Calculations on LaCrCl5F (I4mm) with DFT (r2SCAN) yield a heat of formation of -2.26 eV atom⁻¹.
Calculations on Mn2SnF6 (P-31m) with hybrid DFT (HSE06) yield a heat of formation of -2.65 eV atom⁻¹.
With r²SCAN+D4, we obtain for lithium tetraselenophosphate (Li3PSe4) (I-42m) a heat of formation of -0.88 eV atom⁻¹.
Calculations on Sr2ScO3Cl (P4/nmm) with DFT (PBEsol) yield a heat of formation of -3.13 eV atom⁻¹.
With DFT (r2SCAN), we obtain for TiHf2NbO8 (Cmmm) a heat of formation of -3.38 eV atom⁻¹.
Calculations on Ba2TiO4 (P21/c) with optB88-vdW (remark: doubtful: it includes the strain energy of another functional's geometry) yield a heat of formation of -3.36 eV atom⁻¹. In experiments on it, the formation enthalpy is -2243 kJ/mol.
With r²SCAN+rVV10, we obtain for PbBi2TeSe3 (P2/m) a heat of formation of -0.47 eV atom⁻¹.
With DFT (PBEsol), we obtain for Pt7Sn3 (C2/m) a heat of formation of -0.37 eV atom⁻¹.
Calculations on MgHg2Zn2Se5 (I-4m2) with PBEsol+D3(BJ) (remark: doubtful: it includes the strain energy of another functional's geometry) yield a heat of formation of -0.50 eV atom⁻¹.
With DFT (PBEsol), we obtain for BeCu (Pm-3m) a heat of formation of -0.13 eV atom⁻¹.
Calculations on zinc-blende indium phosphide with DFT (r2SCAN) yield a heat of formation of -0.38 eV atom⁻¹. In experiments on it, the formation enthalpy is -75 kJ/mol (298 K, thermochemical tables).
With MS-PBEl, we obtain for RhPdAu7 (Imm2) (remark: doubtful: it includes the strain energy of another functional's geometry) a heat of formation of 0.04 eV atom⁻¹.
With rVV10, we obtain for TaSn4S5Se5 (Cm) a heat of formation of -0.48 eV atom⁻¹.
Calculations on Hf3ZrBi2As2 (P3m1) with PET-OMat-S (machine-learned potential) yield a heat of formation of -0.62 eV atom⁻¹.
With DFT (PBEsol), we obtain for BiLaO3 (R3c) a heat of formation of -2.38 eV atom⁻¹.
Calculations on CaSn4Se6 (Cmm2) with rMS-RPBEl (remark: doubtful: it includes the strain energy of another functional's geometry) yield a heat of formation of -0.53 eV atom⁻¹.
With DFT (r2SCAN), we obtain for Ag3SF2 (Immm) a heat of formation of -0.85 eV atom⁻¹.
Calculations on RuIrO4 (I4_1md) with r²SCAN+D3(BJ) yield a heat of formation of -1.08 eV atom⁻¹.
Calculations on Ba8Zn3HgAs2P6 (P1) with N12 (remark: doubtful: it includes the strain energy of another functional's geometry) yield a heat of formation of -0.76 eV atom⁻¹.
Calculations on Fe3Pt2Pd2Ni3 (P4mm) with DFT (PBEsol) yield a heat of formation of -0.04 eV atom⁻¹.
Calculations on ordered K0.6Na0.4I (Immm) with GAM (remark: doubtful: it includes the strain energy of another functional's geometry) yield a heat of formation of -1.42 eV atom⁻¹.
With DFT (PBEsol), we obtain for Rb2K2AuBr2Cl (P2/m) a heat of formation of -1.42 eV atom⁻¹.
With BEEF-vdW, we obtain for La2PtSe (R-3m) (remark: doubtful: it includes the strain energy of another functional's geometry) a heat of formation of -1.54 eV atom⁻¹.
Calculations on Sc2ZrNiCu2Ga3 (Amm2) with hybrid DFT (HSE06) yield a heat of formation of -0.59 eV atom⁻¹.
Calculations on NiCu3 (Pmmn) with hybrid DFT (HSE06) (remark: doubtful: it includes the strain energy of another functional's geometry) yield a heat of formation of 0.08 eV atom⁻¹.
With DFT (r2SCAN), we obtain for Sc2C3N6 (C2/m) a heat of formation of -0.86 eV atom⁻¹.
With hybrid DFT (HSE06), we obtain for ordered Sc0.625Al0.375N (R-3m) a heat of formation of -1.74 eV atom⁻¹.
With DFT (r2SCAN), we obtain for LaScPd10Ge4 (C2/m) a heat of formation of -0.64 eV atom⁻¹.
With optB88-vdW, we obtain for NbWSe4 (Pmma) a heat of formation of -0.72 eV atom⁻¹.
With DFT (r2SCAN), we obtain for Ti5Ni6Al (Immm) a heat of formation of -0.43 eV atom⁻¹.
Calculations on Sn2PtSe2S4 (Cm) with LAK (remark: doubtful: it includes the strain energy of another functional's geometry) yield a heat of formation of -0.44 eV atom⁻¹.
Calculations on V3AgS6 (R-3) with PET-OMat-S (machine-learned potential) yield a heat of formation of -0.76 eV atom⁻¹.